With HSE06@PBE, we obtain for the trirutile magnesium tantalate(001) surface (9.2 Å thick film) a valence band maximum below the vacuum level of 8.85 eV.
With PBEsol, we obtain for a (11-20) film of HfB2 (hafnium diboride) (thickness t ≈ 8 Å) a near-Fermi-level density of states (DOS, window half-width ≈ 0.2 eV) of 0.442 states/eV per atom.
With PBEsol, we obtain for the orthorhombic GaAl2P2As(010) surface (No. 44) (9.8 Å thick film) a valence band maximum below the vacuum level of 5.41 eV.
Calculations on a S-for-N substitution (S_N) (site 1 of 5) in rhombohedral YSc3AlN5 (No. 160) (1 in every 15 substituted) with r2SCAN+D3(BJ) (remark: doubtful) yield a substitution energy E_sub of 1.22 eV.
Calculations on a (110) film of AlAs (aluminum arsenide) (~14 Å thick, outermost As replaced by P) with PBEsol+D3(BJ) yield a calculated smallest valence-to-conduction band gap at the same k-point of 1.262 eV.
With PBEsol, we obtain for the (001) surface of TiO2-II (Pbcn) (9.8 Å film) a mean nearest-neighbour (NN) spacing of 1.827 angstrom, a film thickness measured between the outermost atomic centers of 8.911 angstrom and a shortest interatomic distance of 1.806 angstrom.
Calculations on the tetragonal SrNi2Ge2(100) surface (No. 139) (6.3 Å thick film) with PBEsol (remark: doubtful: it includes the strain energy of another functional's geometry) yield a γ_surf of 1.17 J m⁻².
With r²SCAN, we obtain for perovskite NaSbO3 (Pnma) a cell volume per atom of 11.3 Å³ per atom. Experiment gives it a volume of 11.21 Å³/atom (diffraction).
With LDA, we obtain for monoclinic ordered Sn0.5Ge0.5I2 (No. 10) a cell volume per atom of 36.4 Å³ per atom.
With PBEsol, we obtain for the (100) surface of Li2VAlO4 (Pmmn) (10.1 Å film) a γ_surf of 0.72 J m⁻².
Calculations on a (100) film of TaGa3 (~10 Å thick, outermost Ga replaced by Al) with PBE yield a near-Fermi-level density of states (DOS, window half-width ≈ 0.2 eV) of 0.404 states/eV per atom.
With PW91, we obtain for hexagonal Au2CuSn3 (No. 193) a near-Fermi-level density of states (DOS, window half-width ≈ 0.4 eV) of 0.374 states/eV per atom.